Calculated properties

Crystal  Space group  Functional  Result  experiment
C$_2$H$_4$N$_8$O$_2$Zn  C2/c  r²SCAN+rVV10  dE_g/dP -90.4 meV/GPa; calculated band gap volume deformation potential 2.52 eV; calculated volume deformation potential of the minimum direct band gap 2.59 eV; bulk modulus (K) 27.9 GPa  -
Al$_2$CO  Pna2$_1$  r²SCAN  dE_g/dP 39.3 meV/GPa; calculated band gap volume deformation potential -6.48 eV; calculated volume deformation potential of the minimum direct band gap -7.24 eV; bulk modulus (K) 165 GPa  -
CuC4N10H10Cl2  P-1  r²SCAN+rVV10  dE_g/dP -86.8 meV/GPa; calculated band gap volume deformation potential 1.68 eV; calculated volume deformation potential of the minimum direct band gap 1.56 eV; bulk modulus (K) 19.4 GPa  -
KLi$_4$AlO$_4$  P2$_1$/c  r²SCAN  dE_g/dP 119 meV/GPa; calculated band gap volume deformation potential -7.82 eV; calculated volume deformation potential of the minimum direct band gap -7.82 eV; bulk modulus (K) 65.6 GPa  -
Rb$_2$PbBr$_4$  Pbam  r²SCAN+rVV10  dE_g/dP -63.7 meV/GPa; calculated band gap volume deformation potential 1.06 eV; calculated volume deformation potential of the minimum direct band gap 0.28 eV; bulk modulus (K) 16.7 GPa  -
BaMgCr$_2$O$_8$  P$\bar{3}$m1  r²SCAN  dE_g/dP 4.4 meV/GPa; calculated band gap volume deformation potential -0.28 eV; calculated volume deformation potential of the minimum direct band gap -0.28 eV; bulk modulus (K) 63.1 GPa  -
K$_2$ReF$_8$  Pnma  r²SCAN  dE_g/dP -12.0 meV/GPa; calculated band gap volume deformation potential 0.32 eV; calculated volume deformation potential of the minimum direct band gap 0.10 eV; logarithmic volume derivative of the magnetic moment 0.02; bulk modulus (K) 27.1 GPa  -
YScCr$_2$O$_6$  R3  r²SCAN+U  dE_g/dP 11.7 meV/GPa; calculated band gap volume deformation potential -2.02 eV; calculated volume deformation potential of the minimum direct band gap -2.05 eV; logarithmic volume derivative of the magnetic moment 0.21; bulk modulus (K) 173 GPa  -
TiCl$_3$  P$\bar{1}$  r²SCAN+U+rVV10  dE_g/dP -82.3 meV/GPa; calculated band gap volume deformation potential 1.40 eV; calculated volume deformation potential of the minimum direct band gap 1.49 eV; logarithmic volume derivative of the magnetic moment 0.08; bulk modulus (K) 17.0 GPa  -
petedunnite (CaZnSi$_2$O$_6$)  C2/c  r²SCAN  dE_g/dP 34.2 meV/GPa; calculated band gap volume deformation potential -3.85 eV; calculated volume deformation potential of the minimum direct band gap -4.18 eV; bulk modulus (K) 112 GPa  bulk modulus 109.6 GPa (single crystal, high-pressure single-crystal X-ray diffraction)
ZnInGaO$_4$  R3m  r²SCAN  dE_g/dP 21.6 meV/GPa; calculated band gap volume deformation potential -3.90 eV; calculated volume deformation potential of the minimum direct band gap -3.90 eV; bulk modulus (K) 181 GPa  -
Ba$_5$Nb$_3$O$_3$F$_{20}$  P6$_3$/m  r²SCAN  dE_g/dP 8.2 meV/GPa; calculated band gap volume deformation potential -0.44 eV; calculated volume deformation potential of the minimum direct band gap -0.10 eV; bulk modulus (K) 53.5 GPa  -
NiSeS  P2$_1$3  r²SCAN  dE_g/dP -25.7 meV/GPa; calculated band gap volume deformation potential 2.16 eV; calculated volume deformation potential of the minimum direct band gap 1.69 eV; logarithmic volume derivative of the magnetic moment 0.62; bulk modulus (K) 84.2 GPa  -
C15H17AgN2O2S  P-1, no. 2  r²SCAN+rVV10  dE_g/dP -36.1 meV/GPa; calculated band gap volume deformation potential 0.42 eV; calculated volume deformation potential of the minimum direct band gap 0.41 eV; bulk modulus (K) 11.7 GPa  -
Sr$_4$Bi$_2$O$_9$  P2$_1$/c  r²SCAN  dE_g/dP 43.7 meV/GPa; calculated band gap volume deformation potential -4.60 eV; calculated volume deformation potential of the minimum direct band gap -4.34 eV; bulk modulus (K) 105 GPa  -
Bi$_{12}$CoO$_{20}$  I23  r²SCAN+U  dE_g/dP -67.4 meV/GPa; calculated band gap volume deformation potential 4.19 eV; calculated volume deformation potential of the minimum direct band gap 4.19 eV; logarithmic volume derivative of the magnetic moment 0.01; bulk modulus (K) 62.2 GPa  -